According to DFT-PBEsol, IrRh$_6$In [P4/mmm] has a shear modulus (VRH average) of 134.7 GPa, an E$_{VRH}$ of 344.9 GPa, an elastic stiffness constant C$_{11}$ of 415.8 GPa, an elastic stiffness constant C$_{12}$ of 194.8 GPa, an elastic stiffness constant C$_{13}$ of 188.8 GPa and an elastic stiffness constant C$_{33}$ of 381.2 GPa.

According to MACE-MPA-0 (machine-learned potential), ZnAlNSe [R3m] has a bulk elastic modulus of 101 GPa.

According to MACE-MPA-0 (machine-learned potential), CaPt$_2$GaPb [P4/nmm] has a lowest zone-center optical phonon frequency (negative if imaginary) of 22.45 cm^-1.

At the DFT-HSE06 level, Fr$_3$YLu$_2$S$_6$ [C2/m] shows a unit-cell edge length a of 7.031 Å, a cell length b of 12.18 Å, a lattice parameter c of 8.488 Å, a D$_{calc}$ of 6.182 g/cm³, a nearest-neighbor distance averaged over all atoms of 2.934 Å and an interaxial angle β in the conventional cell of 106.0 degrees.

At the r2SCAN+D3(BJ) level, VSn$_2$S$_6$ [C2/m] shows a V/N of 21.5 Å³/atom.

According to r2SCAN+D3(BJ), W2MoReSe8 [Imm2] (+3% biaxial strain in the (010) plane) has a largest Se–ligand distance in the first coordination shell of 2.586 Å and a strain along the (010) plane normal of -1.713 %.

According to DFT-HSE06, LuVNO [P4/mmm] (biaxially strained by +1.5% in the (001) plane) has a magnetic moment per atom of 0.00 μ_B/atom.

According to DSH, CdSnO3 [Pnma] has a theoretical bandgap energy of 3.20 eV. In the lab, CdSnO3 (Pnma) shows a band gap of 3.0 eV (powder).

According to DFT-HSE06, silicon carbide [P$\bar{4}$m2] (+1% (001) biaxial strain, out-of-plane dimension fixed) has a mean density of states in a window of roughly ±0.2 eV centred on E$_F$ of 0.195 states/eV per atom.

At the DFT-r2SCAN level, MnPd$_3$Ag$_4$ [Immm] shows a V/N of 16.1 Å³/atom.

According to DFT-PBEsol, Ta$_2$FeIr$_3$ [Cmmm] has a lowest zone-center optical phonon frequency (negative if imaginary) of 69.21 cm^-1.

According to PET-OMat-S (machine-learned potential), La6InSn2 [P-62m] (remark: without LO-TO splitting) has a highest phonon wavenumber at q = 0 (without LO–TO splitting) of 135 cm^-1.

At the HISS level, NpIr$_2$Ge$_2$ [I4/mmm] shows a magnetic moment per atom of 0.83 μ_B/atom.

At the DFT-r2SCAN level, Ba4CuAuBi2 [P4/mmm] shows an average electron effective mass of 0.16 m_e.

According to DFT (LDA), PtPdSi$_4$ [R$\bar{3}$m] has a mean density of states in a window of roughly ±0.2 eV centred on E$_F$ of 0.337 states/eV per atom.

At the PET-OMat-S (machine-learned potential) level, Mn$_4$Se$_2$STe [I$\bar{4}$2m] (remark: not the ground state) shows an elastic stiffness constant C$_{44}$ of 21.91 GPa, a Poisson's ratio ν$_H$ in the Hill approximation of 0.339, a v$_L$ (polycrystal) of 3.837 km/s, a transverse elastic wave velocity in the polycrystal of 1.894 km/s and a Θ$_D$ (elastic) of 212.5 K.

At the DFT-r2SCAN level, Nb$_2$VN$_3$ [Cm] (uniaxially strained by -1.2% along [100]) shows a mean density of states in a window of roughly ±0.4 eV centred on E$_F$ of 0.262 states/eV per atom, a strain energy per atom of 2.628 meV atom⁻¹ and a tension-positive uniaxial stress of -6.797 GPa.

At the DFT-r2SCAN level, chalcopyrite zinc tin antimonide shows a V/N of 31.5 Å³/atom.

At the AM05 level, Cd5Pb2Se7 [R3m] (remark: doubtful: it includes the strain energy of another functional's geometry) shows a ΔE$_f$ of -0.50 eV per atom.

At the PBEsol+DMFT level, ZrNb$_2$WC$_4$ [R3m] shows a theoretical bandgap energy of 0.00 eV.

At the DFT-r2SCAN level, trizinc diantimonide [C2/m] (biaxially strained by -2.4% in the (010) plane) shows a largest Sb–ligand distance in the first coordination shell of 3.266 Å and a strain along the (010) plane normal of 1.507 %.

According to DFT-HSE06, AgIn$_2$Bi [R3m] has a theoretical bandgap energy of 0.00 eV.

According to DFT (LDA), MgRuIrSn [F-43m] has a V/N of 15.0 Å³/atom.

According to MACE-MPA-0 (machine-learned potential), TaNb$_{11}$ [Immm] (biaxially strained by +0.5% in the (010) plane) has a V/N of 18.3 Å³/atom.

At the DFT-r2SCAN level, Ag$_5$PdAl$_9$ [R3] shows a mean density of states in a window of roughly ±0.4 eV centred on E$_F$ of 0.248 states/eV per atom.

At the DFT (LDA) level, wurtzite cadmium oxide (hexagonal wurtzite as starting point) shows a V/N of 15.4 Å³/atom. As measured, CdO (Fm-3m) has a volume of 12.94 Å³/atom (diffraction).

At the PBEsol+D3 level, SrLa$_2$Te$_2$F$_4$ [I4/mmm] shows a ΔE$_f$ of -3.26 eV per atom.

At the DFT-HSE06 level, Pb$_2$SeTe [P4/mmm] shows a theoretical lowest direct bandgap of 0.579 eV. Experiment gives PbSe0.5Te0.5 (alloy, Fm-3m) a band gap of 0.3 eV (300 K, optical gap).

According to DFT-PBEsol, In$_9$GaPb$_2$ [P4/mmm] (biaxially strained by +1% in the (010) plane) (remark: doubtful) has a strain energy per atom of 1.423 meV atom⁻¹.

According to DFT-r2SCAN, PbMg$_5$Se$_4$Te$_2$ [P3m1] has a theoretical bandgap energy of 1.60 eV.

According to PET-MAD-S 1.6 (machine-learned potential), K$_3$Rb$_3$H$_4$Br$_2$ [C2] has a lowest zone-center optical phonon frequency (negative if imaginary) of 27.29 cm^-1.

At the MACE-MPA-0 (machine-learned potential) level, TaNb$_2$CN$_2$ [P$\bar{3}$m1] (remark: without LO-TO splitting) shows a highest phonon wavenumber at q = 0 (without LO–TO splitting) of 477 cm^-1.